We ran optB88-vdW on tetragonal WGe$_2$ in I4/mmm, No. 139 (+3.6% biaxial strain in the (001) plane) and found that its atomic volume is 16.8 Å³ per atom. We ran vdW-DF-cx on trigonal SnCsSbBr$_6$ in P312, No. 149 and found that its atomic volume is 42.1 Å³ per atom. We ran rev-vdW-DF2 on trigonal IrTeF in P3m1, No. 156 and found that its atomic volume is 18.6 Å³ per atom. When YCuSi in P4/nmm (at 6 GPa) is calculated with AM05, the atomic volume is 16.9 Å³ per atom. When YCuSi (P63/mmc) at ambient pressure is measured, the volume is 18.49 Å³/atom (diffraction). We ran WC on tetragonal TlAgNaPO$_4$ in I$\bar{4}$, No. 82 and found that its atomic volume is 14.5 Å³ per atom. We ran PET-OMAD-S (machine-learned potential) on rhombohedral Zn$_4$AgAs$_3$ in R$\bar{3}$m, No. 166 and found that its atomic volume is 18.6 Å³ per atom. When orthorhombic Zn$_2$AuLaSi in Imm2, No. 44 (+2.4% uniaxial strain along [100]) is calculated with r²SCAN, the atomic volume is 19.5 Å³ per atom. When cubic Ga$_2$Ti$_6$Se in Fm$\bar{3}$m, No. 225 is calculated with HISS+SOC, the atomic volume is 17.4 Å³ per atom. We ran MACE-MPA-0 (machine-learned potential) on Nb2S5 in Pmma and found that its atomic volume is 22.8 Å³ per atom. When tetragonal SnTiBa$_2$O$_6$ in P4/mmm, No. 123 is calculated with PBEsol, the atomic volume is 13.3 Å³ per atom. We ran MACE-MPA-0 (machine-learned potential) on tetragonal CdCu$_2$Sr$_2$O$_2$Se$_2$ in I4/mmm, No. 139 and found that its atomic volume is 18.6 Å³ per atom. When monoclinic TaBiBa$_2$O$_6$ (+1.5% uniaxial strain along [001]) is calculated with r²SCAN, the atomic volume is 15.9 Å³ per atom.